Formula  Symmetry  Case  lab value  Functional  Remark  Result
rhombohedral Ti3Nb2C2N3  R3m  -  -  GGA-PBE  -  cell volume per atom 10.3 Å^3/atom
Ge4Te3Se  -  nanosheet  -  DFT-LDA  -  EA 3.77 eV
anti-K2NiF4-type Ca4P2O  -  keeping the Ca4As2O lattice  -  r²SCAN  -  elastic stiffness coefficient c33 105.7 GPa; elastic stiffness coefficient c44 41.34 GPa; isotropic Poisson ratio (VRH) 0.186; polycrystalline longitudinal elastic wave velocity v_l 6.771 km/s; polycrystalline shear wave velocity 4.207 km/s; θ_D from the mean sound velocity 487.3 K
natisite-type lithium titanosilicate  -  -  -  r²SCAN  -  reciprocal of the direction-averaged inverse hole effective mass 1.521 m_e
tetragonal Ba2TiNbO6  P4/mmm  -  -  LAK  -  DOS near E_F (about ±0.2 eV) 0.233 states/eV per atom
trigonal CdZnSSe  P3m1  -0.75% isotropic strain within the (0001) plane  -  r²SCAN  -  reciprocal of the direction-averaged inverse hole effective mass 0.394 m_e; ΔE vs. the undeformed cell 1.037 meV atom⁻¹; average of the two in-plane principal stresses (tension taken as positive) -0.814 GPa
monoclinic HfZrCl8  P2  -  -  PBE+D3(BJ)  -  average nearest-neighbor distance at the 6-coordinate Zr site 2.502 Å
trigonal NiAl2  P-3m1  +1.5% isotropic strain within the (0001) plane  -  GGA-PBEsol  doubtful  average Fermi velocity 5.798 10⁵ m/s
HfNb5N6  C2/m  -1.2% uniaxial strain along [100]  -  r²SCAN  -  DOS near E_F (about ±0.4 eV) 0.344 states/eV per atom
cotunnite-type zirconium(IV) oxide  -  -  ZrO2 (P21/c): volume 11.73 Å³/atom (298 K, diffraction)  MACE-MPA-0 (machine-learned potential)  -  cell volume per atom 10.6 Å^3/atom
NdAlSi  I41md  -1.5% biaxial strain in the (001) plane  -  GGA-PBE  -  cell volume per atom 21.5 Å^3/atom
Tb4Ni3Bi8  P-4m2  -  -  GGA-PBE  -  formation energy per atom -0.49 eV/atom
rhombohedral Al2PSb  R3m  keeping the Al2AsSb lattice  -  DFT-LDA  doubtful: the gap is so narrow that the bands may be crossed or inverted  computed band gap 0.06 eV
PtPI  -  nanosheet, +4% in-plane biaxial strain  -  PET-MAD-S 1.6 (machine-learned potential)  -  ΔE vs. the undeformed cell 30.78 meV atom⁻¹; mean normal membrane stress (tension positive) 2.992 N/m
rhombohedral FeNiSi2O6  R-3  -  -  MACE-MPA-0 (machine-learned potential)  -  G_H 36.20 GPa; isotropic Young's modulus in the Voigt–Reuss–Hill (VRH) scheme 98.00 GPa; elastic stiffness coefficient c11 224.2 GPa; elastic stiffness coefficient c12 105.7 GPa; elastic stiffness coefficient c13 61.46 GPa; elastic stiffness coefficient c33 141.3 GPa
orthorhombic yttrium orthoniobate  Cmmm  -  -  LAK  -  formation energy per atom -3.40 eV/atom